First-principles data

crystal & symmetry & theory & result & measured \\
\hline
ScZn₁₁ & I4₁/amd, no. 141 & r2SCAN & unscreened free-carrier plasma energy ħω_p 3.98 eV; lowest unscreened intraband plasma energy over electric-field directions 3.71 eV; lowest volume plasmon energy Ep 12.50 eV; solar absorptance αs (opaque) 34 %; visible transmittance T_vis at a film thickness of 10 nm 8 %; energy width ΔE of the hyperbolic window 0.00 eV & - \\
Ba3CaSn3 & Cmcm & r2SCAN & bulk modulus B0 29 GPa & - \\
La2PdSn6 & Amm2 & r2SCAN & elastic stiffness C44 38.7 GPa; elastic stiffness C55 35.3 GPa; elastic stiffness C66 47.1 GPa & - \\
CaCuHg₂F₈ & P1̄, no. 2 & r²SCAN shifted to the HSE06 gap & refractive index n (λ → ∞) 1.62; clamped-ion dielectric permittivity ε(∞) 2.62; refractive index at a wavelength of 589 nm 1.63; Δn(λ → ∞) 0.047; birefringence at a wavelength of 589 nm 0.052; Abbe no. 50 & - \\
Na₂CaCeBr₈ & P2/m, no. 10 & r²SCAN+rVV10 & EFG tensor eigenvalue Vzz for Na 0.66 ×10²¹ V/m²; asymmetry parameter of the electric field gradient at Na 0.11; Na NQCC (absolute value) 1.66 MHz; highest-frequency Na NQR line 0.829 MHz; EFG tensor eigenvalue Vzz for Ca -3.68 ×10²¹ V/m²; asymmetry parameter of the electric field gradient at Ca 0.31 & - \\
AgMn(PO₄)₂ & P1̄, no. 2 & r²SCAN+U & bulk modulus B0 33 GPa & - \\
V3BO6 & Pnma & r²SCAN+U & volume per atom 10 Å3/atom & - \\
Pd₃InBi₂ & Cmcm, no. 63 & r2SCAN & average net Bader charge per Pd atom -0.49 e; average net Bader charge per In atom 0.66 e; average net Bader charge per Bi atom 0.41 e & - \\
LiBiMnBr₆ & P3̄1c, no. 163 & HSE06 & largest sphere-integrated Mn moment magnitude 4.56 μ_B & - \\
Li₃TbAs₂ & P3̄m1, no. 164 & r2SCAN & Tb 5d PDOS per atom integrated over occupied states 2.0; As 4s PDOS per atom integrated over occupied states 1.6; band center ε_4s − E_VBM of occupied As states -10.51 eV; As 4p PDOS per atom integrated over occupied states 4.5; band center ε_4p − E_VBM of occupied As states -2.44 eV & - \\
Cs₄KZn₃F₁₂ & Im3̄m, no. 229 & r2SCAN & ε′(633 nm) 2.4; imaginary dielectric function ε2(633 nm) 0.25 & - \\
RbSb2Se4 & P-1 & r²SCAN+rVV10 shifted to the HSE06 gap & refractive index for 589 nm light polarised at an angle of 13° to the a-axis 3.50; index of refraction at 589 nm for light polarized 33° from the c-axis 4.04; refractive index for 589 nm light polarised at an angle of 28° to the b-axis 4.49 & - \\
BaAu₄Ga₂Al & R3̄m, no. 166 & r2SCAN & bandgap calculated with spin–orbit coupling (SOC) 0.00 eV & - \\
Li₃PmTb₂Se₆ & C2/m, no. 12 & r2SCAN & ΔEf -1.9 eV per atom & - \\
Rb2U3Po6 & C2/m & r²SCAN+rVV10 & average QTAIM atomic volume of Rb 31.2 Å3; average QTAIM atomic volume of U 25.1 Å3; average QTAIM atomic volume of Po 53.7 Å3 & - \\
K₅OI₂Br & Immm, no. 71 & r²SCAN+rVV10 & energy above the convex hull 46 meV atom⁻¹; E_coh per atom 2.90 eV per atom; crystallographic density Dx 2.89 g/cc; formation enthalpy with spin-orbit coupling -1.574 eV per atom & - \\
KTlRhF₆ & P312, no. 149 & r2SCAN & maximum sphere-projected spin moment 0.32 μ_B & - \\
YRu₂Zn₂B & P4/mmm, no. 123 & r2SCAN & elastic stiffness C11 332 GPa; elastic stiffness C12 64.9 GPa; elastic stiffness C13 89.0 GPa; elastic stiffness C33 241 GPa; elastic stiffness C44 43.2 GPa; elastic stiffness C66 79.1 GPa & - \\
Sc₂PdZn & P4/mmm, no. 123 & r2SCAN & absorption cross section per unit volume of a small sphere in water from 400 to 700 nm 26 μm²/μm³; absorption cross section per unit volume of a small sphere in water from 700 to 1350 nm 8.1 μm²/μm³ & - \\
Na₂Sc₂NpS₆ & C2/m, no. 12 & r2SCAN & ΔEf -2.0 eV per atom & - \\
ScTaRu2 & Fm-3m & r2SCAN & bare plasma frequency ωpl 2.63 eV; rms electron group velocity at EF 6.60 ×10⁵ m/s; product of electrical resistivity ρ and carrier mean free path λ 48.8 ×10⁻¹⁶ Ω m² & - \\
YHfAg₄ & P4/mmm, no. 123 & r2SCAN & bulk modulus B0 104 GPa & - \\
KRhIO₆ & P312, no. 149 & r²SCAN shifted to the HSE06 gap & refractive index n (λ → ∞) 2.08; clamped-ion dielectric permittivity ε(∞) 4.35; refractive index at a wavelength of 589 nm 2.49; Δn(λ → ∞) 0.355; birefringence at a wavelength of 589 nm 1.254; E_onset (direct absorption, α = 1/μm) 1.88 eV & - \\
ScZr₂Ag & Pmma, no. 51 & r2SCAN & shortest Sc–Ag bond length 2.96 Å; shortest Zr–Ag bond length 2.99 Å; nearest-neighbour spacing d(Zr–Zr) 3.11 Å & - \\
VFePt₂ & P4/mmm, no. 123 & r2SCAN & mean imaginary part of the interband dielectric function from 800 to 2500 nm 46 & - \\
Mg₂Pd₃P & R3̄m, no. 166 & r2SCAN & ρλ along the worst axis 14.0 ×10⁻¹⁶ Ω m² & - \\
Fe₁₄CoGa & Cmmm, no. 65 & r2SCAN & Ga 4p PDOS per atom integrated over occupied states 2.9; occupied Ga 4p band centre relative to EF -4.01 eV & - \\
Co₅Cr₃O₁₆ & Cm, no. 8 & r²SCAN+U & ΔEf -1.2 eV per atom & - \\
CeBiCl6 & C2/m & r²SCAN+rVV10 shifted to the HSE06 gap & refractive index n (λ → ∞) 1.77; clamped-ion dielectric permittivity ε(∞) 3.13; refractive index at a wavelength of 589 nm 1.79; Δn(λ → ∞) 0.072; birefringence at a wavelength of 589 nm 0.076; Abbe no. 47 & - \\
MnCo₂Zn₂ & R3̄m, no. 166 & r2SCAN & ΔEf -0.1 eV per atom & - \\
Na2(NH3)8P3H3 & P21/m & r²SCAN+rVV10 & volume per atom 9 Å3/atom & volume 10.16 Å³/atom (123 K, diffraction) \\
Y₂InGa₂ & P4/mbm, no. 127 & r2SCAN & R at λ = 450 nm 57 %; R at λ = 550 nm 49 %; R at λ = 633 nm 50 %; R at λ = 650 nm 51 % & - \\